When ThRu2 (Fd-3m) is calculated with CHGNet 0.3.0 (machine-learned potential), the mean atomic volume is 18.8 Å^3/atom. As measured, ThRu2 (Fd-3m) has a volume of 18.67 Å³/atom (diffraction).